- Hf₃CN₂ (101̄0) surface (P3̄m1), 8.3 Å thick film: PBE density of states within about 0.2 eV of the Fermi level 0.345 states/eV per atom
- YSc₂N₃ (C2/m), neutral scandium monovacancy (site 1 of 3), 24-atom supercell: PBE (remark: doubtful: the moment doesn't fit the electron count, so bands are partly filled on this k-mesh) net spin moment of the cell 2.106 μB, largest spin moment on one atom 0.265 μB
- Hf₃Ti₃N₄O₆ (Amm2), neutral oxygen monovacancy (next to 4 Ti), 48-atom supercell: r2SCAN mean outward shift of the defect site's first shell of neighbours 0.084 Å, largest shift of a host atom 0.119 Å
- CdZnTe₂ (P1), substitutional antimony impurity at the zinc site (site 2 of 2), 1-in-8 replacement: PBEsol net spin moment of the cell 1 μB, largest spin moment on one atom 0.271 μB
- ZrSSe (P3m1): LDA volume 22.4 Å³ per atom
- AuO₂ (gold dioxide), slab cut parallel to the (001) plane, ~7 Å thick, outermost Au replaced by Sb: PBE+D3(BJ) density of states within about 0.2 eV of the Fermi level 0.261 states/eV per atom
- Ca4Zr4S11O (P1): PBE volume 21.8 Å³ per atom
- MgO (magnesium oxide): LDA volume 9.0 Å³ per atom; vs lab value: volume 9.31 Å³/atom (296 K, diffraction)